1. Ge$_4$Sb$_2$S$_7$ in R$\bar{3}$m, #166, -2% uniaxial strain along [1-100]: r²SCAN+rVV10 theoretical min. direct gap 0.396 eV
2. SrAgSn in P-6m2: DFT (PBEsol) heat of formation -0.5 eV/atom
3. CdCl2-type cobaltous chloride in R$\bar{3}$m, #166: optB88-vdW second-order elastic constant C$_{44}$ 7.38 GPa, largest atomic spin magnetic moment 2.506 μB, ν$_H$ 0.314 [experimental value: ordered moment 3 μB (for Co, neutron diffraction)]
4. Pb3ZnHg2Te6 in Cmmm: hybrid DFT (HSE06) theoretical energy band gap 0.0 eV
5. NaLi$_2$InF$_6$ in R3, #146: vdW-DF3-opt1 (remark: doubtful: it includes the strain energy of another functional's geometry) heat of formation -2.9 eV/atom
6. ordered In$_2$S$_{0.5}$Se$_{2.5}$ in C2/m, #12: DFT (r2SCAN) heat of formation -0.6 eV/atom
7. 211 MAX phase vanadium aluminium carbide, +2.25% biaxial strain in the (10-10) plane, other dimensions held: vdW-DF3-opt1 theoretical energy band gap 0.0 eV [experimental value: unstrained V2AlC (MAX phase, P63/mmc): band gap 0 eV (a metal, no gap)]
8. Sc$_8$C$_2$N$_2$Se$_3$S in C2/m, #12, -1.5% biaxial strain in the (001) plane: MS0 D(E) averaged from about 0.4 eV below to about 0.4 eV above E$_F$ 0.259 states/eV per atom
9. TlNiAlF$_6$ in P312, #149: evGW@r²SCAN (remark: doubtful: the step to a band edge, which was taken from another method's bands, may not hold here) theoretical energy band gap 9.3 eV
10. RbKNaAuF6 in F-43m: DFT (r2SCAN) (remark: doubtful) ⟨d⟩ from the Au site to its 6 NNs 2.115 Å
11. COSe in R3m: r²SCAN+D3(BJ) direction-averaged hole mass m$_h$ (harmonic mean) 2.335 mₑ
12. Ir$_3$AgCu$_4$ in Cm, #8: DFT (r2SCAN) D(E) averaged from about 0.2 eV below to about 0.2 eV above E$_F$ 1.014 states/eV per atom
13. TiAlO3 in R3m: DFT (PBEsol) largest atomic spin magnetic moment 0.868 μB
14. Ta$_5$Mo$_3$N$_8$ in Amm2, #38: DFT (r2SCAN) V/N 10 Å³ per atom
15. sodium trichloride in R$\bar{3}$m, #166, +0.5% uniaxial strain along [1-100]: hybrid DFT (HSE06) conduction-band effective mass 0.74 mₑ
16. Ag$_2$CuAl$_4$ in R3m, #160, -2% biaxial strain in the (0001) plane: DFT (PBEsol) (remark: doubtful) D(E) averaged from about 0.2 eV below to about 0.2 eV above E$_F$ 0.285 states/eV per atom
17. 36H-carborundum, -1.5% biaxial strain in the (0001) plane: DFT (PBEsol) strain energy 8.951 meV atom⁻¹, direction-averaged in-plane stress σ$_{ip}$ (positive for tension) -9.514 GPa
18. PdCu$_4$Ni$_2$ in P$\bar{1}$, #2: DFT (r2SCAN) heat of formation 0.0 eV/atom
19. FeIr$_4$In$_3$ in P4/mmm, #123, -1.2% biaxial strain in the (001) plane: DFT (LDA) (remark: doubtful) E$_{MCA}$ (positive: easy axis, negative: easy plane) 0.639 meV atom⁻¹, MCA energy density (+ easy axis, − easy plane) 6.725 MJ/m³
20. Ge$_3$AsO$_4$F$_3$ in R3, #146: DFT (LDA) (remark: doubtful: it includes the strain energy of another functional's geometry) heat of formation -1.7 eV/atom
21. Cu$_4$AsN$_7$ in R3, #146: hybrid DFT (HSE06) theoretical energy band gap 0.0 eV
22. Nb4CoNi3Ge4 in I-42m: PET-OMat-S (machine-learned potential) heat of formation -0.4 eV/atom
23. W$_3$Ru$_3$AgAl in Pmm2, #25: TM D(E) averaged from about 0.2 eV below to about 0.2 eV above E$_F$ 0.929 states/eV per atom
24. SrTiV$_2$O$_8$ in P$\bar{3}$m1, #164, started as P-3m1: RS-DDH theoretical energy band gap 4.3 eV